DFT results

Formula  Symmetry  Case  Method  Remark  Result  experiment
SrSiAs2  -  (110) film, about 10 Å thick (on the ordered crystal's own axes), with P for the outermost As  HSE06  -  calculated lowest direct bandgap 2.034 eV  -
YbAu2Si2(100) surface  I4/mmm  6.4 Å thick film  r²SCAN  doubtful  electronic DOS in a window of about ±0.2 eV centered on the Fermi energy 1.594 states/eV per atom  -
MgPtAl5  P4/mmm  neutral Al antisite on the Mg site (Al_Mg), supercell of 28 atoms  optB88-vdW  -  electronic DOS in a window of about ±0.4 eV centered on the Fermi energy 0.346 states/eV per atom  -
NbMoO4(100) surface  I-4m2  4.0 Å thick film  PBEsol  -  work function φ 4.1 eV  -
MgNi2Cu3  R-3m  (0001) surface, 18.8 Å film  MACE-MPA-0 (machine-learned potential)  -  surface energy 1.0 J m⁻²  -
CsCl-type OsAl  -  -  LDA  -  ΔHf -0.4 eV/atom  formation enthalpy = -77 kJ/mol (powder, direct synthesis calorimetry)
Ag4Zn  C2/m  Au-for-Ag substitution (Au_Ag) (next to 8 Ag and 4 Zn), 1/28 substitution  r2SCAN+SOC  -  electronic DOS in a window of about ±0.4 eV centered on the Fermi energy 0.251 states/eV per atom  -
paramelaconite (Cu4O3)  -  As-for-O substitution (As_O) (site 1 of 2), 1/12 substitution  r²SCAN  -  lattice parameter along the a axis 5.952 Å; lattice parameter c 9.957 Å; mean distance between the dopant and its 4 nearest neighbours 2.187 Å; atomic volume change ΔΩ/Ω0 6.368 %  -
Ta3WIr4  Pmmm  Au-for-Ir substitution (Au_Ir) (next to 4 Ir, 6 Ta and 2 W), 1/16 substitution  BEEF-vdW  doubtful: it includes the strain energy of another functional's geometry  substitution energy 1.4 eV  -
Al7PAs6  R3m  neutral Al antisite on the As site (Al_As) (site 5 of 6), supercell of 42 atoms  PBEsol  -  net magnetic moment of the simulation cell (spin only) 0.023 Bohr magnetons; max. atomic spin moment ms 0.002 Bohr magnetons  -
Sn2Pt2S7Te  Cm  neutral Sn antisite on the Pt site (Sn_Pt), 24-atom cell, chemical potentials of the pure elements  HSE06  -  E_f 0.3 eV  -
SnTeS4  C2/m  free-standing 2D crystal, 5 ML  LDA  doubtful: the cell may not be fully relaxed  ionization potential (IP) 6.0 eV  -
VIrGa(10-10) surface  P-62m  12.4 Å thick film  HSE06  doubtful: the cells may be in different spin or electronic states, so their differences needn't come from the stated change  electronic DOS in a window of about ±0.2 eV centered on the Fermi energy 0.500 states/eV per atom  -
ReGaSi  P4/nmm  -  vdW-DF-C09  doubtful: it includes the strain energy of another functional's geometry  ΔHf -0.3 eV/atom  -
SrNiH6  R-3m  -  PBEsol  -  ΔHf -0.3 eV/atom  -
TiPd4  I4/m  (110) surface, 8.7 Å film  PBEsol  -  electronic DOS in a window of about ±0.2 eV centered on the Fermi energy 0.751 states/eV per atom  -